When the (11-20) surface of trigonal ordered InP0.5As0.5 in P3m1 (4.3 Å film) is calculated with WC, the ionization potential (IP) is 5.39 eV.
When a sheet of graphite (C) in P63/mmc (2 layers) is calculated with LDA (remark: doubtful), the vacuum work function is 4.67 eV. When C (graphene, P63/mmc) is measured, the work function is 4.5 eV (monolayer, UPS).
We ran r²SCAN+D3(BJ) on the point defect P_Se (next to 2 Nb and 1 W) in triclinic NbS3SeW in P1 (1 in 4) and found that its lattice constant a is 3.285 Å, its b-axis length is 5.692 Å, its c-axis lattice parameter is 12.78 Å, its average distance from the impurity site to the 3 nearest atoms is 2.434 Å and its relative variation of the volume per atom is -0.554 %.
When the (10-11) surface of A-type Lu2O3 in P-3m1 (8.1 Å film) is calculated with vdW-DF-C09, the electron affinity is 1.98 eV. In experiments on Lu2O3 (Ia-3), the electron affinity is 2 eV.
We ran PBEsol on Li4Pt4ZnGa7 in Amm2 (middle pair) (remark: doubtful) and found that its density of electronic states g(E) within roughly 0.4 eV on either side of the Fermi level is 0.246 states/eV per atom and its defect pairing energy (negative when pairing is favourable) is 0.005 eV.
When the (100) surface of orthorhombic ordered PdGe0.5Si0.5 in Pmn2_1 (6.9 Å film) is calculated with PBE, the density of electronic states g(E) within roughly 0.2 eV on either side of the Fermi level is 0.347 states/eV per atom.
When the (10-10) surface of wurtzite AlN in P6_3mc (5.4 Å film) is calculated with PBE, the specific surface energy is 1.98 J m⁻².
We ran PBEsol on the point defect Cd_Cu in tetragonal CuNaSe in P4/nmm (1 in 8) and found that its substitution energy E_sub is 0.90 eV.
We ran HSE06@PBE on CaPb3I8 in P-3m1 and found that its calculated lowest direct bandgap is 3.405 eV.
When tetragonal Co2FeZn in P4/mmm is calculated with PET-OMat-S (machine-learned potential), the atomic volume is 11.7 Å^3/atom.
When a two-dimensional structure of rhombohedral ordered In0.5Ga0.5S in R3m (1 layer) is calculated with PET-MAD-S 1.6+D3(BJ) (machine-learned potential), the enthalpy of formation is -0.71 eV atom⁻¹.
When cubic ordered AlAs0.75P0.25 in P-43m is calculated with PET-OMat-S (machine-learned potential), the polycrystalline longitudinal sound velocity is 6.159 km s⁻¹, the transverse elastic wave velocity in the polycrystal is 3.523 km s⁻¹ and the Debye temperature from elastic constants is 410.7 K.